compound & space group & method & volume [Å^3/atom] & lab value \\
\hline
GaInSe2 & R3m, no. 160 & PBEsol+D3(BJ) & 25.0 & - \\
InKS2 & R-3m, no. 166 & PBE & 24.7 & InKS2 (C2/c): volume = 27.91 Å³/atom (diffraction) \\
Al & Fm-3m & PBE+D3(BJ) & 15.8 & volume = 16.60 Å³/atom (diffraction) \\
BaCaO6Zr2 & I-42m, no. 121 & SevenNet-l3i5+D3(BJ) (machine-learned potential) & 14.2 & - \\
Br2Cs2I4Sn & Imm2, no. 44 & SevenNet-0+D3(BJ) (machine-learned potential) & 41.0 & - \\
AlGaIn2P4 & Pm, no. 6 & PBEsol & 22.8 & - \\
Li2NbO6Ta & R3, no. 146 & PBEsol & 10.5 & - \\
2H-niobium disulphide & - & LDA & 18.3 & - \\